Compound	Space group	measured	Theory	Mean atomic volume [Å³/atom]
InGa5SbAs5	P3m1	-	PBEsol	24.6
β-K2CO3	C2/c	K2CO3 (P21/c): volume 15.66 Å³/atom (diffraction)	PET-MAD-S 1.6 (machine-learned potential)	15.5